Simulation summary

Task: estimate the r2SCAN+D3(BJ) result for an ultrathin sheet of silicon phosphide (SiP).
Answer: ionisation energy 6.18 eV

Task: estimate the r2SCAN result for cubic perovskite yttrium orthoaluminate.
Answer: electron effective mass m* 0.47 m_e

In experiments on Mg2PN3 (Cmc21), a = 9.759, b = 5.635, c = 4.743 Å (diffraction, on the paper's own axes).
Q: What does HSE06 give for Mg2PN3 in Cmc21?
A: The mass per unit volume is 3.145 g/cc, the mean nearest-neighbour (NN) spacing is 1.774 Å, the lattice constant a is 9.701 Å, the lattice constant b is 5.641 Å, the unit-cell edge length c is 4.692 Å and the mean bond length at the Mg site for 4-fold coordination is 2.098 Å.

Task: estimate the r2SCAN result for intermetallic Mg2Ag3In in P-3m1.
Answer: average DOS within approximately ±0.4 eV of the Fermi level 0.214 states/eV per atom

Q: What does SevenNet-l3i5 (machine-learned potential) give for intermetallic Rh4Co2Al3Pt3 in Cmmm (superlattice period 2 + 2)?
A: The volume is 13.9 Å3/atom.

Q: What does optB86b-vdW give for cesium tin iodide (CsSnI3) in R3m (remark: doubtful: the k-mesh, or the interpolation on it, may be too coarse)?
A: The mh* (harmonic average over directions) is 0.068 m_e.

Task: estimate the vdW-DF-C09 result for Hf3GeN in Cmcm.
Answer: average DOS within approximately ±0.4 eV of the Fermi level 0.409 states/eV per atom

Measurements on HgIn2S4 (spinel, Fd-3m) find a band gap of 2.0 eV (300 K, direct, optical).
Task: estimate the HSE06@PBE result for HgIn2S4 in I-4.
Answer: theoretical E_gap 1.99 eV

Q: What does SCAN give for Cr3Ge (chromium germanide) in P63/mmc (remark: doubtful: it includes the strain energy of another functional's geometry)?
A: The formation energy per atom is 0.02 eV per atom.

Task: estimate the HSE06 result for RbScSeS in Pm (superlattice period 3 + 3).
Answer: volume 26.0 Å3/atom

Q: What does PBEsol give for CaMgZn2O2S2 in P3m1 (superlattice period 1 + 1)?
A: The volume is 15.8 Å3/atom.

Task: estimate the r2SCAN result for BaSrMg2Co2Ga4 in P4/mmm (1 + 1 superlattice).
Answer: formation energy per atom -0.24 eV per atom

Task: estimate the mBJ+SOC result for KNaTe (potassium sodium telluride) in P4/nmm.
Answer: theoretical E_gap 3.43 eV

Q: What does MS2 give for V2InC (vanadium indium carbide) in P63/mmc?
A: The theoretical E_gap is 0.00 eV.

Q: What does PBEsol give for CdPbAsP in P-4 (superlattice period 2 + 2)?
A: The formation energy per atom is 0.10 eV per atom.

When CuInSe2 (I-42d) is measured, the volume is 24.26 Å³/atom (diffraction).
Task: estimate the N12 result for chalcopyrite copper indium diselenide in I-42d.
Answer: volume 24.3 Å3/atom

Task: estimate the TPSSh result for Cs2KCu3AsP in R3m.
Answer: theoretical E_gap 1.97 eV

Q: What does r2SCAN give for Mg2Zn4S4TeSe in Cm?
A: The electron effective mass m* is 0.21 m_e.

Task: estimate the r2SCAN result for Hf4Ga2BC in R3m (superlattice period 1 + 1).
Answer: formation energy per atom -0.64 eV per atom

Q: What does PET-MAD-S 1.6 (machine-learned potential) give for MoAs in I41md?
A: The volume is 16.2 Å3/atom.

Q: What does r2SCAN+D3(BJ)-ATM give for ordered Ta0.5Nb0.5Te2 in P3m1 (superlattice period 4 + 4) (remark: doubtful: it includes the strain energy of another functional's geometry)?
A: The formation energy per atom is -0.46 eV per atom.

Q: What does r2SCAN-L give for intermetallic LiMgYAg in F-43m (superlattice period 1 + 1) (remark: doubtful: it includes the strain energy of another functional's geometry)?
A: The formation energy per atom is -0.04 eV per atom.

Q: What does MACE-MPA-0 (machine-learned potential) give for CeAgOS in P4/nmm?
A: The formation energy per atom is -1.97 eV per atom.

Task: estimate the r2SCAN result for intermetallic MoWCoNi in P4/mmm (superlattice period 2 + 2) (remark: doubtful).
Answer: orbital magnetic moment of the most magnetic element 0.061 μB